When CaLiAs (P-6m2) is calculated with PET-OMAD-S (machine-learned potential) (remark: without LO-TO splitting), the highest Γ-point phonon frequency is 449 cm-1.

We ran rVV10 on C19H15NO6S4 (P-1) (at 0.5 GPa) (remark: without LO-TO splitting) and found that its highest Γ-point phonon frequency is 3130 cm-1.

We ran DFT (r2SCAN) on Fe2Co3PdNi2 (Cmmm) (remark: without LO-TO splitting) and found that its highest Γ-point phonon frequency is 282 cm-1.

We ran DFT (PBEsol) on TaZnAl2 (P4/mmm, No. 123) (remark: without LO-TO splitting) and found that its highest Γ-point phonon frequency is 341 cm-1.

When KPtO6I (P312, No. 149) is calculated with MACE-MPA-0 (machine-learned potential) (remark: without LO-TO splitting), the highest Γ-point phonon frequency is 586 cm-1.

We ran vdW-DF2 on BaIn2O4 (R-3m) (remark: without LO-TO splitting) and found that its highest Γ-point phonon frequency is 623 cm-1.

We ran SevenNet-0 (machine-learned potential) on Zr4TiS5 (C2/m) (remark: without LO-TO splitting) and found that its highest Γ-point phonon frequency is 343 cm-1.

We ran MACE-MPA-0 (machine-learned potential) on Ru7Ir (P-6m2, No. 187) (remark: without LO-TO splitting) and found that its highest Γ-point phonon frequency is 216 cm-1.

We ran SevenNet-0 (machine-learned potential) on Au3In4 (C2/m, No. 12) (remark: without LO-TO splitting) and found that its highest Γ-point phonon frequency is 112 cm-1.

When tetragonal BaTiO3 (+1.2% uniaxial strain along [110]) is calculated with DFT (PBEsol) (remark: without LO-TO splitting), the highest Γ-point phonon frequency is 506 cm-1. When unstrained BaTiO3 (P4mm) is measured, the highest zone-centre phonon is 515 cm⁻¹ (single crystal, Raman).

We ran MACE-MPA-0 (machine-learned potential) on ScTi5Fe4Cu2 (I4/mmm, No. 139) (remark: without LO-TO splitting) and found that its highest Γ-point phonon frequency is 279 cm-1.

We ran MACE-MPA-0 (machine-learned potential) on Sr2Mg2SiGe (Pmc2_1, No. 26) (remark: without LO-TO splitting) and found that its highest Γ-point phonon frequency is 247 cm-1.

We ran DFT (LDA) on SrLa2SnO6 (R-3) (remark: without LO-TO splitting) and found that its highest Γ-point phonon frequency is 631 cm-1.

We ran DFT (PBEsol) on GaAlPSb (P-4m2, No. 115) (remark: without LO-TO splitting) and found that its highest Γ-point phonon frequency is 395 cm-1.

We ran PET-OMat-S (machine-learned potential) on MnSi2 (P4/mmm, No. 123) (remark: without LO-TO splitting) and found that its highest Γ-point phonon frequency is 454 cm-1.

When LaCeCu2Sn2 (P-6m2, No. 187) is calculated with MACE-MPA-0 (machine-learned potential) (remark: without LO-TO splitting), the highest Γ-point phonon frequency is 171 cm-1.

We ran DFT (PBEsol) on MgCoMn2B (P4/mmm, No. 123) (remark: without LO-TO splitting) and found that its highest Γ-point phonon frequency is 723 cm-1.

When SiGe (P-6m2, No. 187) (+0.75% biaxial strain in the (10-10) plane) is calculated with DFT (PBEsol) (remark: without LO-TO splitting), the highest Γ-point phonon frequency is 453 cm-1. Measurements on Si0.5Ge0.5 (diamond-type random alloy, Fd-3m) find a highest zone-centre phonon of 490 cm⁻¹ (film, 300 K, Raman scattering).

When C6H6In2F2O4 (P-1, No. 2) is calculated with SevenNet-0+D3(BJ) (machine-learned potential) (remark: without LO-TO splitting), the highest Γ-point phonon frequency is 3310 cm-1.

When CaCuBi (Pnma) is calculated with PET-OMat-S (machine-learned potential) (remark: without LO-TO splitting), the highest Γ-point phonon frequency is 201 cm-1.

We ran SevenNet-0 (machine-learned potential) on BeMnSe2 (I-42d) (remark: without LO-TO splitting) and found that its highest Γ-point phonon frequency is 507 cm-1.

When γ-TiAl (P4/mmm, No. 123) (+2.25% uniaxial strain along [110]) is calculated with DFT (PBEsol) (remark: without LO-TO splitting), the highest Γ-point phonon frequency is 312 cm-1.

When Zn2GeAs3 (Cm, No. 8) is calculated with MACE-MPA-0 (machine-learned potential) (remark: without LO-TO splitting), the highest Γ-point phonon frequency is 257 cm-1.

When HfPdPtAl (F-43m, No. 216) is calculated with MACE-MPA-0 (machine-learned potential) (remark: without LO-TO splitting), the highest Γ-point phonon frequency is 228 cm-1.